At the r2SCAN level, Zr3CuAuIn (space group Pmma) (2 + 2 superlattice) shows a ΔE$_{f}$ of -0.35 eV atom⁻¹.
At the PET-OMat-S (machine-learned potential) level, HfTiGe (space group P4/nbm) (superlattice with a 2 + 2 repeat) shows a G$_{VRH}$ of 81.39 GPa, a modulus of elasticity (Hill average) of 201.3 GPa, a polycrystalline Poisson's ratio ν (Hill average) of 0.237, a polycrystalline longitudinal elastic wave velocity v$_{l}$ of 5.067 km s⁻¹, a transverse acoustic velocity v$_{T}$ in polycrystalline form of 2.976 km s⁻¹ and a Θ$_{D}$ (elastic) of 374.7 K.
According to LAK, Pt$_{6}$SnPb (space group Fm$\bar{3}$m) (superlattice with a 1 + 1 repeat) has a ΔE$_{f}$ of -0.20 eV atom⁻¹.
At the PET-OMAD-S (machine-learned potential) level, Ir$_{2}$Pb$_{3}$ (space group P$\bar{3}$m1) shows a B$_{0}$ of 107 GPa.
According to LAK, Ti$_{3}$V$_{3}$MoFe (space group R$\bar{3}$) (superlattice with a 2 + 2 repeat) has a mean density of states in a window of roughly ±0.4 eV centred on E$_{F}$ of 1.091 states/eV per atom.
According to HSE06, TiPt$_{4}$ (space group R$\bar{3}$m) has a calculated bandgap energy of 0.00 eV.
At the SCAN level, Ta$_{2}$AsP (space group Imm2) (superlattice with a 1 + 1 repeat) shows a mean density of states in a window of roughly ±0.4 eV centred on E$_{F}$ of 0.183 states/eV per atom.
At the TASK level, a sheet of SnZnS$_{2}$ shows a calculated direct band gap of 1.812 eV.
According to LDA+SOC, Cs$_{2}$MnCdBr$_{6}$ (space group P$\bar{3}$m1) (superlattice with a 1 + 1 repeat) has a calculated bandgap energy of 1.68 eV.
According to MS0, Y$_{2}$AlSn$_{2}$ (space group Immm) has a mean density of states in a window of roughly ±0.4 eV centred on E$_{F}$ of 0.499 states/eV per atom.
According to PBEsol, Sc3Bi2Te (space group P-3m1) has a mean density of states in a window of roughly ±0.4 eV centred on E$_{F}$ of 0.448 states/eV per atom.
According to HSE03, Ca₂AgN (space group Cmcm) has a calculated bandgap energy of 0.00 eV.
According to PBEsol+DMFT, BaLa$_{2}$Co (space group R3m) has a largest long-lived d-shell local moment in the paramagnetic state of 0.000 μB, a largest instantaneous d-shell magnetic moment of 1.384 μB and a QP mass enhancement of 1.028.
According to SevenNet-l3i5 (machine-learned potential), NbCrB3 (space group C2/m) (2 + 2 superlattice) has a G$_{VRH}$ of 126.4 GPa, a modulus of elasticity (Hill average) of 330.3 GPa, a polycrystalline Poisson's ratio ν (Hill average) of 0.307, a polycrystalline longitudinal elastic wave velocity v$_{l}$ of 8.391 km s⁻¹, a transverse acoustic velocity v$_{T}$ in polycrystalline form of 4.431 km s⁻¹ and a Θ$_{D}$ (elastic) of 705.1 K.
At the r2SCAN+rVV10 level, NiAs-type TiSe (space group P63/mmc) shows a mean atomic volume of 17.0 Å³/atom. Experiment gives TiSe (P63/mmc) a volume of 17.06 Å³/atom (diffraction).
According to HSE06, PtRhIn$_{4}$ (space group P4/mmm) (superlattice with a 1 + 1 repeat) has a mean density of states in a window of roughly ±0.4 eV centred on E$_{F}$ of 0.347 states/eV per atom.
According to LDA, CaBi$_{2}$O$_{4}$ (space group C2/m) has a median energy of optical excitations of 6.206 eV.
According to r2SCAN, Ti2Sn (space group P63/mmc) has a mean atomic volume of 18.2 Å³/atom. Measurements on it find a volume of 17.81 Å³/atom (diffraction).
At the AM05 level, TaRh$_{2}$Ni (space group Amm2) (remark: doubtful: it includes the strain energy of another functional's geometry) shows a ΔE$_{f}$ of -0.51 eV atom⁻¹.
At the PBEsol level, SrNiS3 (space group P63/mmc) shows a calculated bandgap energy of 0.00 eV.
According to OFR2, Pd$_{6}$AlIn (space group R$\bar{3}$m) (superlattice with a 2 + 2 repeat) has a mean atomic volume of 15.0 Å³/atom.
According to MEAM (force field), MnCoFe$_{2}$ (space group P4/mmm) (superlattice with a 1 + 1 repeat) has a mean atomic volume of 11.8 Å³/atom.
According to vdW-DF, LaAuInGa$_{2}$ (space group Imm2) has a mean density of states in a window of roughly ±0.4 eV centred on E$_{F}$ of 0.331 states/eV per atom.
At the rev-vdW-DF2 level, a sheet of Sc2Se3 shows an ionization energy of 6.40 eV.
At the PBEsol+DMFT level, Co$_{2}$ZrSi$_{2}$ (space group I4/mmm) shows a largest long-lived d-shell local moment in the paramagnetic state of 0.127 μB, a largest instantaneous d-shell magnetic moment of 1.355 μB and a QP mass enhancement of 1.235.
According to r2SCAN, CuRuAl$_{2}$ (space group P4/mmm) (superlattice with a 2 + 2 repeat) has a mean density of states in a window of roughly ±0.4 eV centred on E$_{F}$ of 0.362 states/eV per atom.
At the r2SCAN level, LaYAs2Te2 (space group Pmc21) (1 + 1 superlattice) shows a mean La–neighbor distance (9 nearest neighbors) of 3.260 Å.
According to r2SCAN, BaPtGaSnGe (space group Amm2) (superlattice with a 2 + 2 repeat) has a ΔE$_{f}$ of -0.71 eV atom⁻¹.
At the r2SCAN+D3(BJ) level, 1T-NbTe2 (space group P-3m1) shows a mean density of states in a window of roughly ±0.4 eV centred on E$_{F}$ of 0.569 states/eV per atom.
According to r2SCAN, PdAuSn8 (space group C222) (1 + 1 superlattice) has a mean density of states in a window of roughly ±0.4 eV centred on E$_{F}$ of 0.380 states/eV per atom.
At the PBEsol level, CuAgAs₂S₂ (space group Pmc2₁, No. 26) (1/1 superlattice) shows a calculated bandgap energy of 0.00 eV.
At the PBEsol level, Hf$_{2}$As (space group I4/mmm) shows a mean density of states in a window of roughly ±0.4 eV centred on E$_{F}$ of 0.551 states/eV per atom.